r2SCAN+rVV10 gives ZnMnS₂ (space group P4̄m2) a magnetic moment per atom of 0.00 μB per atom.

r2SCAN predicts that TiO₂ (space group C2/m) has a bulk modulus of 115 GPa. Measurements on TiO2 (rutile, P42/mnm) find a bulk modulus of 215 GPa.

r2SCAN predicts that CaAu4Zn2 (space group I4/mmm) has an electrical resistivity due to phonon scattering at 300 K in the direction of highest conductivity, calculated with r²SCAN of 17.48 μΩ cm, a resistivity anisotropy ρ_max/ρ_min (r2SCAN) of 1.00, a phonon-limited resistivity at 77 K from the Ziman formula (r2SCAN) of 3.86 μΩ cm, a r2SCAN phonon-limited TCR at 300 K of 0.342 % per K, a Drude momentum relaxation time at T = 300 K calculated with r²SCAN of 8.3 fs and a r2SCAN plasma frequency of 5.81 eV.

r2SCAN+rVV10 predicts that Cs₂InSb₂ (space group Cmcm) (temperature: 300) has a lattice contribution to the thermal conductivity at 300 K, maximized over direction (Boltzmann equation, r2SCAN functional) of 0.40 W/(m·K), an average lattice thermal conductivity κL at 300 K without isotope scattering (Boltzmann transport equation, r2SCAN) of 0.28 W/(m·K), a relative weight of four-phonon processes in the scattering of heat-conducting phonons at 300 K (r2SCAN Boltzmann transport) of 19.6 %, a κ-weighted median phonon MFP (r2SCAN, BTE, 300 K) of 9.8 nm, a r2SCAN phonon thermal conductivity in the a direction at 300 K from Boltzmann transport theory of 0.40 W/(m·K) and a component of the lattice thermal conductivity tensor along b at 300 K (DFT-r2SCAN, BTE) of 0.15 W/(m·K).

r2SCAN predicts that YFeCoSi₂ (space group I4̄m2) has a crystal density of 5.88 g/cm³, a ΔE vs. competing phases of 19 meV per atom, a cohesive energy Ec of 5.22 eV atom⁻¹ and a density of states at the Fermi energy of 0.42 per eV per atom.

r2SCAN+rVV10 gives Cs₄CuTa₃F₂₂ (space group P1̄) a mean atomic volume of 17.9 Å³/atom.

r2SCANh predicts that SrCN2 (space group I4/mcm) has a mean atomic volume of 13.9 Å³/atom. Experiment gives SrCN2 (R-3m) a volume of 17.12 Å³/atom (293 K, diffraction).

r2SCAN gives the (1 1 0) Cu₂SiTe₃ surface (space group Cc) an E_surf of 0.35 J m-2.

r2SCAN predicts that Mg₂AlNbO₆ (space group R3) has a bulk modulus of 175 GPa.

r2SCAN+rVV10 gives Tl2InTaS2 (space group R3m) a width of the energy window where the principal components of Re ε differ in sign of 0.00 eV, a C* of 11, a lightness L* of 82, an a* (CIE 1976 L*a*b*) of 1, a b* value of 11 and a plasma energy (minimum over polarisation directions) of 1.59 eV.

Meep, on r2SCAN with the gap of HSE06 predicts that Ag₃SnGe₃SiP₆ (space group Fmm2) has a wire grid polarizer contrast ratio at 365 nm of 67.5 dB and a wire-grid transmission for the passed polarisation at 365 nm of 57 %.

PBEsol, Reuss's bound at 300 K predicts that Mg₄B₆O₁₃ (space group I4̄3m) has a BR (300 K, PBEsol) of 168.3 GPa.

r2SCAN gives Cs2ZrBi2 (space group Ibam) a magnetic moment per atom of 0.00 μB per atom.

r2SCAN+rVV10 predicts that Tl₂GeS₄ (space group P2₁/c) has a crystal density of 5.59 g/cm³, a ΔE vs. competing phases of 3 meV per atom and a cohesive energy Ec of 3.43 eV atom⁻¹.

r2SCAN+U gives SrMn(CO3)2 (space group P-31c) a magnetic moment per atom of 0.00 μB per atom.

r2SCAN predicts that Fe₃ZnSn₂ (space group P6/mmm) has a crystal density of 7.51 g/cm³, a ΔE vs. competing phases of 104 meV per atom, a cohesive energy Ec of 3.57 eV atom⁻¹ and a density of states at the Fermi energy of 0.39 per eV per atom.

Boltzmann equation in r2SCAN+U gives Cu4O3 (space group I41/amd) (temperature: 300) an average phonon linewidth-to-frequency ratio at 300 K from the Boltzmann transport equation with r2SCAN+U of 1.03 % and a coherence fraction κC/κL at 300 K (r2SCAN+U, BTE) of 2.88 %.

HSE06 gives CuCrS₂ (space group R3m) a calculated E_gap of 1.53 eV. When CuCrS2 (R3m) is measured, the band gap is 0.83 eV (nanostructure, UV-vis-NIR absorption).

r2SCAN predicts that the (1 0 1) Co₃Si₂P₄ surface (space group P2₁/c) has an E_surf of 1.58 J m-2.

r2SCAN's bands fitted to HSE06's (with spin-orbit coupling) predicts that Cs4TiSiAs4 (space group I222) (temperature: 900, bands: hse06, carriers: holes, doping: 19) has an energy gap Eg of the band structure used, at the HSE06+SOC level of 1.27 eV.

r2SCAN gives In₄B₉Se₉ (space group P1̄) a ΔEf of -0.28 eV atom⁻¹.

r2SCAN gives rutile SnO2 (space group P42/mnm) (temperature: 300) a lattice contribution to the thermal conductivity at 300 K, maximized over direction (Boltzmann equation, r2SCAN functional) of 59.92 W/(m·K), an average lattice thermal conductivity κL at 300 K without isotope scattering (Boltzmann transport equation, r2SCAN) of 48.77 W/(m·K), a relative weight of four-phonon processes in the scattering of heat-conducting phonons at 300 K (r2SCAN Boltzmann transport) of 3.8 %, a κ-weighted median phonon MFP (r2SCAN, BTE, 300 K) of 80.2 nm, a r2SCAN phonon thermal conductivity in the a direction at 300 K from Boltzmann transport theory of 39.25 W/(m·K) and a component of the lattice thermal conductivity tensor along b at 300 K (DFT-r2SCAN, BTE) of 39.25 W/(m·K). When SnO2 (P42/mnm) is measured, the thermal conductivity is 55 W/(m K) (rutile, in the basal plane).

r2SCAN gives Ba5Au(PO4)3 (space group P63/m) a crystal density of 5.43 g/cm³, a ΔE vs. competing phases of 24 meV per atom and a cohesive energy Ec of 5.70 eV atom⁻¹.

r2SCAN+rVV10 gives WBSe₃ (space group P3̄m1) a calculated min. direct gap of 1.73 eV.

PBE0, of the electrons alone, at long wavelengths gives LaZrSbO₆ (space group P312) a refractive index anisotropy (Δn) of 0.120 and an index of refraction of 1.907.

HSE06 predicts that MgGeSb₂ (space group I4̄2d) has a calculated min. direct gap of 0.93 eV.

r2SCAN+rVV10 predicts that CrVO2(OH)2 (space group C2/m) has a crystal density of 3.99 g/cm³, a ΔE vs. competing phases of 26 meV per atom and a cohesive energy Ec of 5.12 eV atom⁻¹.

r2SCAN predicts that LiMgPdSn-type TiVCrAl has a G-modulus of 87 GPa and an E-modulus of 210 GPa.

r2SCAN+rVV10 predicts that Ca₂(O₂)F₂ (space group P6₃/mmc) has a ΔEf of -3.17 eV atom⁻¹.

r2SCAN+rVV10 predicts that Hf₃Mo₄S₁₄ (space group P312) has a mean atomic volume of 20.8 Å³/atom.

r2SCAN+rVV10 gives Y3Te5 (space group Pmmm) a magnetic moment per atom of 0.00 μB per atom.

r2SCAN+rVV10 predicts that RuI₃ (space group Pmmn) has a crystal density of 6.05 g/cm³, a ΔE vs. competing phases of 5 meV per atom and a cohesive energy Ec of 2.90 eV atom⁻¹. In the lab, RuI3 (hexagonal, P63/mcm) shows a density of 6 g/cm³ (298 K).